Formula	Symmetry	System	Method	Remark	Formation energy from the elements [eV/atom]	experiment
orthorhombic Nb₂SbO₇F	Amm2	-	LDA	-	-2.62	-
Nb2WMoS8	Pmm2	-	rev-vdW-DF2	-	-1.10	-
monoclinic Hf₂Al₃NbC₆	C2	-	GGA-PBE	-	-0.11	-
orthorhombic Hf₃SnSi₂Ge₂O₁₆	Pmm2	-	GGA-PBEsol	-	-2.62	-
orthorhombic ZrPtSi₂	Pmn2₁	-	LDA	doubtful: it includes the strain energy of another functional's geometry	-0.79	-
ZnIn2Se4	I-4	-	GGA-PBE	-	-0.60	-
Y2GeMoS8	I-4m2	-	SevenNet-0 (machine-learned potential)	-	-0.95	-
monoclinic ScVB₂	P2₁/m	-	GGA-PBE	doubtful: it includes the strain energy of another functional's geometry	-0.52	-
monoclinic Mg₂GeSnN₄	Pc	-	PET-MAD-S 1.6 (machine-learned potential)	-	-0.64	-
orthorhombic Y₃As₂P	Immm	-	SCAN	doubtful: it includes the strain energy of another functional's geometry	-1.79	-
tetragonal ZrCuSiAs	P4/nmm	-	PET-OMAD-S (machine-learned potential)	-	-0.69	-
monoclinic GaAl₅Sb₃As₃	Pm	-	GGA-PBE	doubtful: it includes the strain energy of another functional's geometry	-0.30	-
monoclinic In₄Al₄P₄SbAs₃	Cm	-	SevenNet-l3i5 (machine-learned potential)	-	-0.34	-
BiTeCl	P63mc	sheet, 1 layer	r²SCAN+D3(BJ)	-	-0.62	-
monoclinic Hf₃Ti₂MoN₆	Pm	-	AM05	doubtful: it includes the strain energy of another functional's geometry	-1.78	-
trigonal MgHgZnS₃	P3m1	-	PET-MAD-S 1.6 (machine-learned potential)	-	-0.94	-
cubic NaLiSe	F4̄3m	-	LDA	doubtful: it includes the strain energy of another functional's geometry	-1.18	-
rhombohedral Al₄PAsSb₂	R3m	-	GGA-PBE	-	-0.29	-
NbSi2C3	Cmc21	-	MACE-MPA-0 (machine-learned potential)	-	0.04	-
rhombohedral ScSbSe₂Te	R3m	free-standing 2D crystal, layer number N = 1	PET-OMAD-S+D3(BJ) (machine-learned potential)	-	-0.76	-
icosahedral boron arsenide (B₆As)	-	-	r²SCAN	doubtful: it includes the strain energy of another functional's geometry	-0.21	-
β-silicon nitride	P6₃/m	-	WC	doubtful: it includes the strain energy of another functional's geometry	-1.16	formation enthalpy -828 kJ/mol (powder, 298.15 K, fluorine combustion calorimetry)
tetragonal copper mercury iodide	P4̄2m	-	GGA-PBEsol	-	-0.39	-
orthorhombic Sn₂Si₃CGe₄	Imm2	-	PBE+D3	-	0.33	-